Simulation summary

With HSE06, we obtain for BeCdO2 (Pmn2_1, #31) (remark: without LO-TO splitting) a top zone-centre optical mode of 845 cm^-1.
Calculations on CuHg2InSe4 (I-4, #82) (under biaxial strain of +1% in the (001) plane) with BEEF-vdW (remark: without LO-TO splitting) yield a top zone-centre optical mode of 188 cm^-1.
With r²SCAN, we obtain for PNO (I2_12_12_1, #24) (under biaxial strain of -1% in the (010) plane) (remark: without LO-TO splitting) a top zone-centre optical mode of 1287 cm^-1.
With HSE06, we obtain for YNiAuZn (R3m, #160) (under biaxial strain of +1.5% in the (0001) plane) (remark: without LO-TO splitting) a top zone-centre optical mode of 184 cm^-1.
With r²SCAN, we obtain for rutile SnO2 (under biaxial strain of -2% in the (110) plane) (remark: without LO-TO splitting) a top zone-centre optical mode of 813 cm^-1. Experiment gives unstrained SnO2 (P42/mnm) a highest zone-centre phonon of 781 cm⁻¹ (Raman).
With r²SCAN, we obtain for WC-type ZrTe (under uniaxial strain of +1.5% in the [11-20] direction) (remark: without LO-TO splitting) a top zone-centre optical mode of 203 cm^-1.
Calculations on TiOsCoGa (F-43m) with SevenNet-0 (machine-learned potential) (remark: without LO-TO splitting) yield a top zone-centre optical mode of 200 cm^-1.
With PET-OMat-S (machine-learned potential), we obtain for NiCuAl (Cmcm, #63) (under biaxial strain of -2.4% in the (010) plane) (remark: without LO-TO splitting) a top zone-centre optical mode of 369 cm^-1.
Calculations on HfNi2B2 (I4/mmm, #139) with SevenNet-l3i5 (machine-learned potential) (remark: without LO-TO splitting) yield a top zone-centre optical mode of 747 cm^-1.
Calculations on CsRb2NbSe3Te (Cm) (+3% uniaxial strain along [010], other dimensions held) with GGA-PBEsol (remark: without LO-TO splitting) yield a top zone-centre optical mode of 316 cm^-1.
With HSE06, we obtain for CoCuAl4 (R-3m, #166) (remark: without LO-TO splitting) a top zone-centre optical mode of 331 cm^-1.
With PET-OMat-S (machine-learned potential), we obtain for TiVCo2Bi2 (P-4m2, #115) (remark: without LO-TO splitting) a top zone-centre optical mode of 241 cm^-1.
With r2SCAN+D3(BJ), we obtain for BeO (P42/mnm) (+3% uniaxial strain along [100]) (remark: without LO-TO splitting) a top zone-centre optical mode of 996 cm^-1. Experiment gives unstrained BeO (bromellite, P63mc) a highest zone-centre phonon of 1097 cm⁻¹ (Raman).
With GGA-PBEsol, we obtain for ZrV2O4 (Imma) (remark: without LO-TO splitting) a top zone-centre optical mode of 647 cm^-1.
Calculations on RbKAuBi (Ama2, #40) with SevenNet-0 (machine-learned potential) (remark: without LO-TO splitting) yield a top zone-centre optical mode of 158 cm^-1.
Calculations on CuInSnTe4 (I-4, #82) with HSE06 (remark: without LO-TO splitting) yield a top zone-centre optical mode of 188 cm^-1.